Calculated properties

| Formula | Space group | System | Theory | Remark | Result | lab value |
|---|---|---|---|---|---|---|
| Bi2MgO4 | C2/m, #12 | (0 1 0) surface, 5.0 Å film | HSE06 hybrid DFT | - | calculated band gap 2.53 eV | - |
| Ca2Rh | Fm-3m, #225 | (1 1 1) surface, 11.8 Å film | MS0 | - | electronic density of states near the Fermi level (within about 0.2 eV) 0.845 states/eV per atom | - |
| Sc4TiSb5 | I4/mmm | (110) surface, 11.5 Å film | r2SCAN meta-GGA | - | specific surface energy 0.54 J/m^2 | - |
| Sb2VZr6 | P31m, #157 | lead-on-antimony substitution, 1 in 6 | MS-PBEl | doubtful: it includes the strain energy of another functional's geometry | substitution energy E_sub 1.21 eV | - |
| Ba2CaCu2O6Zn | P4/mmm, #123 | (1 0 1) surface, 11.0 Å film | HSE12s | doubtful: it includes the strain energy of another functional's geometry | specific surface energy 0.61 J/m^2 | - |
| CoMoRuTi3 | P4mm, #99 | neutral vacancy on the titanium sublattice (next to 4 Co, 4 Ru and 6 Ti), 24-atom cell | PBEsol+DMFT | - | maximum dynamically screened moment of a d shell in the paramagnetic state 0.255 μ_B; largest instantaneous d-electron local moment 1.785 μ_B | - |
| BaMg2P2O8 | P-3 | (10-11) surface, 8.0 Å film | SevenNet-0 (machine-learned potential) | - | specific surface energy 0.42 J/m^2 | - |
| I5InTl4 | Immm, #71 | - | DFT (PBEsol) | - | lowest Γ-point phonon frequency excluding acoustic modes (imaginary reported as negative) 15.22 1/cm | - |
| CsFI2 | P4/mmm, #123 | - | r2SCAN+rVV10 | - | cell volume per atom 37.1 Å³ per atom | - |
| Co4Cu2Nb3Ti | Amm2, #38 | - | vdW-DF2 | - | electronic density of states near the Fermi level (within about 0.4 eV) 0.877 states/eV per atom | - |
| Cs2TeO2F4 | C2/m | - | r2SCAN+D4 | doubtful | directional harmonic mean hole mass ⟨1/mh*⟩⁻¹ 4.445 m₀ | - |
| GeHfN2O | Cm, #8 | - | SCAN+rVV10 | - | calculated maximum bandgap in the neighbourhood of the Fermi energy 2.553 eV; calculated occupied-unoccupied gap 2.553 eV | - |
| CaO6Sr | C2, #5 | - | r2SCAN meta-GGA | - | excess enthalpy over a mechanical mixture of Aea2 SrO3 and Aea2 CaO3 0.237 meV per atom | - |
| H6AsNO4 | I-42d | W substituting for As, 1 in 4 | AM05 | doubtful: a missing or small moment may come from starting with too little spin, or none | total magnetic moment per cell 0.000 μ_B | - |
| GeHfS | P4/nmm, #129 | (1 0 0) surface, 3.6 Å film | PET-OMAD-S (machine-learned potential) | - | specific surface energy 0.94 J/m^2 | - |
| Ga2GeS | I-42d, #122 | (1 1 0) surface, 11.9 Å film | HSE06 hybrid DFT | - | valence band maximum below the vacuum level 5.28 eV | - |
| AgBa2Ge3Zn4 | P-4m2, #115 | magnesium-on-silver substitution, 1 in 4 | HSE06 hybrid DFT | - | substitution energy E_sub 0.03 eV | - |
| zirconium orthogermanate (ZrGeO4) | I4_1/amd, #141 | - | rigid-ion Morse (force field) | without LO-TO splitting | highest optical phonon frequency at Γ 1042 1/cm | ZrGeO4 (I41/a): highest zone-centre phonon = 802 cm⁻¹ (powder, Raman spectroscopy) |
| MoNb | Fd-3m, #227 | (1 1 0) surface, 9.0 Å film | optPBE-vdW | - | work function Φ 4.55 eV | - |
| Ti4MnIr | P4/mmm | - | DFT (PBEsol) | - | calculated band gap 0.00 eV | - |
| Ti2V4W3 | P-3m1, #164 | (10-10) surface, 11.3 Å film | HSEsol | doubtful: it includes the strain energy of another functional's geometry | specific surface energy 3.23 J/m^2 | - |
| SrPbCdO2Cl2 | Cm | neutral Pb-on-Cd antisite, 28-atom cell, from the pure elements | revTPSS | doubtful: it includes the strain energy of another functional's geometry | formation enthalpy 0.68 eV | - |
| Al4AsIn3P6 | Cm, #8 | neutral vacancy on the indium sublattice (site 2 of 3), 42-atom cell | HSE06 hybrid DFT | doubtful: the moment doesn't fit the electron count, so bands are partly filled on this k-mesh | calculated maximum bandgap in the neighbourhood of the Fermi energy 1.119 eV; calculated occupied-unoccupied gap 0.000 eV; total magnetic moment per cell 2 μ_B; maximum local spin moment 0.483 μ_B | - |
| Mg3La4Ge | P4/mmm | (110) surface, 13.9 Å film | HSE06 hybrid DFT | - | work function Φ 3.27 eV | - |
| AlGaSb2 | R3m, #160 | tin-on-gallium substitution (site 2 of 2), 1 in 8 | DFT (PBEsol) | - | calculated occupied-unoccupied gap 0.000 eV | - |
| C14 Co2Ta | P6_3/mmc, #194 | molybdenum-on-tantalum substitution, 1 in 12 | SevenNet-l3i5 (machine-learned potential) | - | substitution energy E_sub 0.37 eV | - |
| half-Heusler AsHfRh | F-43m, #216 | (1 1 0) surface, 6.4 Å film | PET-MAD-S 1.6 (machine-learned potential) | - | specific surface energy 1.90 J/m^2 | - |
| BaFeP | P4/nmm, #129 | neutral vacancy on the barium sublattice, 24-atom cell | DFT (PBEsol) | - | mean outward displacement of first-shell atoms from the defect site 0.000 Å; maximum atomic displacement in the host lattice 0.033 Å | - |
| L12 Co3Ti | - | - | r2SCAN meta-GGA | doubtful | electronic density of states near the Fermi level (within about 0.4 eV) 0.760 states/eV per atom; spin polarization P close to the Fermi level -84.11 %; maximum local spin moment 1.247 μ_B | - |
| GaPdU | P31m, #157 | neutral vacancy on the uranium sublattice, 27-atom cell | DFT-LDA | - | electronic density of states near the Fermi level (within about 0.4 eV) 1.901 states/eV per atom; spin polarization P close to the Fermi level 59.73 %; total magnetic moment per cell 15.56 μ_B; maximum local spin moment 1.764 μ_B | - |
| Cu2Mg3P4Zn2 | P-3m1, #164 | neutral copper antisite on the zinc site, 33-atom cell | DFT-LDA | - | electronic density of states near the Fermi level (within about 0.4 eV) 0.116 states/eV per atom | - |
| tetragonal barium iron arsenide | - | (1 0 1) surface, 3.7 Å film | MACE-MPA-0 (machine-learned potential) | - | specific surface energy 0.95 J/m^2 | - |